DFT results

compound & symmetry & system & theory & remark & calculated direct gap E$_g$,dir [eV] & experiment \\
\hline
ordered CuIn$_{0.5}$Ga$_{0.5}$O$_2$ & P-3m1, no. 164 & - & DFT-HSE06 & - & 2.394 & - \\
AsGa$_6$P$_5$ & P-4m2, no. 115 & +1% uniaxial strain along [100] & HSE06@PBE & - & 2.081 & - \\
Sc3AlN4 & P-43m & -0.75% uniaxial strain along [110] & B3LYP & - & 4.097 & - \\
ordered Hf$_{0.25}$Zr$_{0.25}$Ti$_{0.5}$O$_2$ & Imm2, no. 44 & +1.6% biaxial strain in the (001) plane & r2SCANh & - & 3.855 & - \\
zinc blende ZnS & F-43m, no. 216 & - & HSE06@PBE & - & 3.392 & band gap 3.8 eV (zincblende, direct) \\
ordered MgGe$_{0.5}$Si$_{0.5}$N$_2$ & Pc, no. 7 & - & PBE0 & - & 5.993 & - \\
ordered Sc$_{0.5}$Ga$_{0.25}$Al$_{0.25}$N & Imm2, no. 44 & +1.5% uniaxial strain along [010] & PBE0 & - & 2.590 & - \\
monoclinic sodium hydroxide & P2$_1$/m, no. 11 & - & DFT-PBEsol & - & 2.984 & - \\
tetragonal perovskite BTO & - & -1% biaxial strain in the (001) plane & DFT-HSE06 & - & 3.798 & unstrained BaTiO3 (tetragonal, P4mm): smallest direct gap 3.13 eV (single crystal, 298 K, from k^2 extrapolation, optical absorption edge) \\
AlN$_3$ScY & Amm2, no. 38 & at 8 GPa & DFT-r2SCAN & - & 0.823 & - \\
Bi4PO4Cl & C2/m & -1% biaxial strain in the (001) plane & HSE06@PBE & - & 0.932 & - \\
AlB3N4 & Pmm2 & at 1 GPa & PBE+D3 & - & 2.761 & - \\
Ge$_3$HfO$_8$ & Immm, no. 71 & - & DFT-PBE & - & 1.714 & - \\
Al$_2$BiO$_6$Sc & R3, no. 146 & - & DFT-PBE & - & 3.046 & - \\
zinc blende tin carbide & F-43m, no. 216 & at 4 GPa & revPBE+SOC & - & 0.757 & - \\
ordered Na$_{0.5}$Li$_{0.5}$C & C2/c, no. 15 & -0.75% biaxial strain in the (001) plane & DFT-PBEsol & - & 3.421 & - \\
ordered Mg$_{0.5}$Zn$_{0.5}$SnO$_3$ & R3, no. 146 & +2% biaxial strain in the (0001) plane & PBE+D3 & - & 1.562 & - \\
ordered Cd$_{0.4}$Zn$_{0.6}$Se$_{0.2}$Te$_{0.8}$ & R3m, no. 160 & at 0.5 GPa & DFT-PBEsol & - & 0.522 & - \\
MoS$_2$ (molybdenum disulphide) & - & atomically thin sheet & DFT-PBEsol & - & 1.682 & - \\
GeO$_6$Zr$_2$ & Immm, no. 71 & - & PBE0@PBE & - & 3.198 & - \\
Ga7AlN8 & Cm & - & HSE06@PBE & - & 3.218 & - \\
stishovite (silicon dioxide) & P4$_2$/mnm, no. 136 & - & HSE06@PBE & - & 7.980 & optical gap 8.75 eV (single crystal, 290 K, optical absorption threshold) \\
ordered Mg$_{0.25}$Zn$_{0.75}$O & Pm, no. 6 & at 8 GPa & HSE06@PBE & - & 3.172 & Mg0.25Zn0.75O (alloy, P63mc): band gap 3.83 eV (film, optical absorption) \\
ordered Zr$_{0.75}$Ti$_{0.25}$S$_2$ & Amm2, no. 38 & at 3 GPa & DFT (LDA) & - & 0.449 & - \\
HfSSe$_3$Sn & P3m1, no. 156 & +3% biaxial strain in the (0001) plane & HSE06@PBE & - & 1.813 & - \\
WSe3 & P-421m & - & HSE06@PBE & - & 1.783 & - \\
InSbSe$_2$Te & R3m, no. 160 & - & DFT (LDA) & doubtful: the gap is so narrow that the bands may be crossed or inverted & 0.275 & - \\
Cs2SiF6 & Fm-3m & at 2.5 GPa & HSE06@PBE & - & 10.01 & - \\
ordered Ti$_{0.5}$Zr$_{0.5}$O$_2$ & Pmmn, no. 59 & on the lattice of HfZrO4 & GW (G0W0 from PBEsol) & - & 3.591 & unstrained Ti0.5Zr0.5O2 (alloy, Pbcn): band gap 3.65 eV (diffuse reflectance at room temperature) \\
CoSiV & F-43m, no. 216 & - & GW (G0W0 from PBE) & - & 1.655 & - \\
CaO$_3$Sr$_2$ & P-3m1, no. 164 & +2.4% biaxial strain in the (0001) plane & HSEsol & - & 4.953 & - \\
orthorhombic sodium fluoroborate & - & +1% biaxial strain in the (100) plane & HSE06@PBE & - & 10.47 & - \\